First-principles data

| Formula | Symmetry | Case | Functional | Average volume per atom [Å³/atom] | lab value |
|---|---|---|---|---|---|
| CsNaSeF6 | P312, No. 149 | under biaxial strain of -1% in the (0001) plane | GGA-PBEsol | 20.0 | - |
| ZnS | P42/mnm, No. 136 | - | r²SCAN+D3(BJ)-ATM | 20.3 | ZnS (16-layer polytype, P63mc): volume = 19.78 Å³/atom (diffraction) |